Q: What does DFT-PBEsol give for ZnCdSn₂O₆ [R3, no. 146]?
A: The crystallographic density D_x is 6.956 g cm⁻³, the average nearest-neighbor distance is 2.065 Å, the a-axis lattice constant is 5.415 Å, the c lattice constant is 14.42 Å, the avg. distance from Cd to its 6 NNs is 2.332 Å and the avg. distance from Zn to its 6 NNs is 2.172 Å.

Task: estimate the DFT-PBE result for Ir₃Pd [Pm-3m, no. 221].
Answer: crystallographic density D_x 19.35 g cm⁻³, average nearest-neighbor distance 2.747 Å, a-axis lattice constant 3.885 Å, avg. distance from Pd to its 12 NNs 2.747 Å and avg. distance from Ir to its 12 NNs 2.747 Å

Measurements on Cs2TeBr6 (Fm-3m) find a = 10.869 Å (powder, synchrotron X-ray diffraction).
Task: estimate the DFT-PBEsol result for vacancy-ordered double perovskite Cs2TeBr6 [Fm-3m].
Answer: crystallographic density D_x 4.516 g cm⁻³, average nearest-neighbor distance 2.960 Å, a-axis lattice constant 10.87 Å and average Br nearest-neighbor distance 2.708 Å

Task: estimate the DFT-PBEsol result for Ag2Cr3Se6Te [P-62m].
Answer: crystallographic density D_x 7.079 g cm⁻³, average nearest-neighbor distance 2.476 Å, a-axis lattice constant 5.595 Å, c lattice constant 8.422 Å and avg. distance from Se to its 3 NNs 2.402 Å

Task: estimate the DFT-PBE result for TiCoSi [P-62m, no. 189].
Answer: crystallographic density D_x 5.757 g cm⁻³, average nearest-neighbor distance 2.415 Å, a-axis lattice constant 6.024 Å, c lattice constant 3.714 Å and avg. distance from Si to its 9 NNs 2.478 Å

Experimentally, PbWO4 (I41/a) has a density of 8.23 g/cm³ (scheelite, single crystal, X-ray density, X-ray diffraction) and a = 5.456, c = 12.02 Å (tetragonal).
Task: estimate the DFT-PBEsol result for stolzite (lead tungsten oxide).
Answer: crystallographic density D_x 8.499 g cm⁻³, average nearest-neighbor distance 1.932 Å, a-axis lattice constant 5.465 Å, c lattice constant 11.91 Å and avg. distance from W to its 4 NNs 1.800 Å

Task: estimate the DFT-PBE result for BaSrTi2O6 [Fm-3m].
Answer: crystallographic density D_x 5.449 g cm⁻³, average nearest-neighbor distance 2.160 Å, a-axis lattice constant 7.979 Å, avg. distance from Sr to its 12 NNs 2.821 Å and avg. distance from Ba to its 12 NNs 2.821 Å

Q: What does DFT-PBEsol give for ordered Si₀.₈₇₅Ge₀.₁₂₅ [P-43m, no. 215]?
A: The crystallographic density D_x is 2.748 g cm⁻³, the average nearest-neighbor distance is 2.360 Å, the a-axis lattice constant is 5.459 Å, the avg. distance from Si to its 4 NNs is 2.360 Å and the avg. distance from Ge to its 4 NNs is 2.388 Å.